| Compound | Space group | System | Functional | Remark | Result | experiment |
|---|---|---|---|---|---|---|
| Sr2SiS4 | P21/m, monoclinic | - | GGA-PBEsol | - | V/N 24 Å3/atom | - |
| V2Fe | P-3m1, trigonal | - | MACE-MPA-0 (machine-learned potential) | - | minimum optical phonon frequency ω_min at the Γ point (imaginary modes negative) 189.2 cm⁻¹ | - |
| GdAuF6 | R-3, rhombohedral | - | HSE | - | V/N 19 Å3/atom | - |
| CaCu2SiSe4 | I-42m, tetragonal | - | optB88-vdW | - | average electron effective mass 0.16 m_e | - |
| Cd2Sn2As2BiSb | C2, monoclinic | under 0.5 GPa pressure | DFT-LDA | - | V/N 31 Å3/atom | - |
| ScGeSbTe4 | R3m, rhombohedral | (0001) plane strained biaxially by -1.5% | r2SCAN+SOC | doubtful: so small a gap may close between the k-points | calculated energy band gap 0.0 eV | - |
| rhombohedral barium titanate | - | (11-20) plane strained biaxially by -1.6% | HSE | - | calculated energy band gap 3.7 eV | unstrained BaTiO3 (tetragonal, P4mm): band gap = 3.3 eV |
| ordered AgCl0.75Br0.25 | Pm-3m, cubic | - | r²SCAN | - | mean electronic dielectric constant ε∞ 4.692; direction-averaged n(0) 2.166; optical birefringence (extraordinary minus ordinary) 0.000 | - |
| Ge5SnS5Te | P3m1, trigonal | (0001) plane strained biaxially by -2.4% | rVV10 | - | cell parameter a 3.749 Å; cell length c 24.30 Å; mass per unit volume 4.322 g/cm3; ⟨dNN⟩ 2.598 Å; minimum first-shell distance around Sn 2.931 Å; longest Sn bond length in the first coordination shell 2.931 Å | - |
| BiS2 | P-1 | - | GGA-PBEsol | doubtful | total (electronic + ionic) dielectric constant 36 | - |
| ZrNi4In | F-43m | - | r²SCAN | - | ΔEf -0.4 eV per atom | - |
| InAl3P3As | P3m1, trigonal | - | GGA-PBEsol | - | minimum optical phonon frequency ω_min at the Γ point (imaginary modes negative) 53.56 cm⁻¹; mean electronic dielectric constant ε∞ 9.152; direction-averaged n(0) 3.025; optical birefringence (extraordinary minus ordinary) 0.084 | - |
| Cs4Sn3PbSb4 | P3m1 | -0.8% biaxial strain in the (10-10) plane | SevenNet-0 (machine-learned potential) | - | minimum optical phonon frequency ω_min at the Γ point (imaginary modes negative) 11.20 cm⁻¹ | - |
| TaRuGe | P-6m2 | - | PET-MAD-S 1.6 (machine-learned potential) | - | minimum optical phonon frequency ω_min at the Γ point (imaginary modes negative) 36.73 cm⁻¹ | - |
| Cu2CdTiS4 | I-42m, tetragonal | -1.5% strain along the [100] axis, no transverse cell relaxation | r2SCAN50 | - | calculated Eg (direct) 4.827 eV | - |
| K2NaLiS2 | P-4m2, tetragonal | - | r²SCAN | - | Tr(κL)/3 at 300 K 1.418 W/mK; phonon thermal conductivity perpendicular to the c-axis at 300 K 1.445 W/mK; κL along the c axis at 300 K 1.365 W/mK; average κL at 300 K (isotopically pure) 1.421 W/mK | - |
| Cs2NaInBr2Cl4 | I4/mmm | - | M06-HF | - | calculated energy band gap 9.7 eV | - |
| Mo2IrNi | P4/mmm, tetragonal | - | GGA-PBEsol | - | V/N 14 Å3/atom | - |
| ZrTiPt2Si2 | P-4m2, tetragonal | - | r2SCAN+D3(BJ) | - | ΔEf -1.1 eV per atom | - |
| LuHAt2 | P63/mmc, hexagonal | - | r2SCAN+D3(BJ) | - | ΔEf -1.3 eV per atom | - |
| Ba2SrO3 | Cmcm | - | r2SCAN+D3(BJ) | doubtful | average electron effective mass 0.64 m_e | - |
| InGa3P2Sb2 | R3m | - | PET-OMat-S (machine-learned potential) | - | K0 49 GPa | - |
| NbRh2Zn | I4/mmm, tetragonal | - | DFT-LDA | doubtful: it includes the strain energy of another functional's geometry | ΔEf -0.5 eV per atom | - |
| TaAlCu4 | F-43m, cubic | - | MS1 | - | ΔEf 0.0 eV per atom | - |
| Sr2Cu2ZrSe5 | C2/m | - | HISS+SOC | - | calculated Eg (direct) 1.090 eV | - |
| V2WSi6 | C222, orthorhombic | - | r2SCAN-L | - | V/N 13 Å3/atom | - |
| ordered KCl0.5Br0.5 | R-3m, rhombohedral | - | DFT-LDA | - | V/N 30 Å3/atom | - |
| PdAg2 | P-3m1, trigonal | constrained to the PdZn2 lattice | revTPSS | - | N(E) within ~0.2 eV of EF 0.327 states/eV per atom; Fermi velocity averaged over the Fermi surface 8.819 10⁵ m/s | - |
| ordered Sc0.5Al0.5N | P3m1, trigonal | under 10 GPa pressure | PBE0 | - | calculated energy band gap 3.7 eV | - |
| CoPt3 | C2/m, monoclinic | (001) plane strained biaxially by +2.4% | DFT-LDA | - | magnetization M 0.7 Bohr magnetons per atom | unstrained Co0.25Pt0.75 (Pm-3m): saturation moment per atom = 0.7 μB |
| Ir2Si | Fm-3m, cubic | - | DFT-LDA | - | minimum optical phonon frequency ω_min at the Γ point (imaginary modes negative) 162.6 cm⁻¹ | - |
| TiNb2Al2 | P4/mbm, tetragonal | - | mBEEF | - | N(E) within ~0.2 eV of EF 0.764 states/eV per atom | - |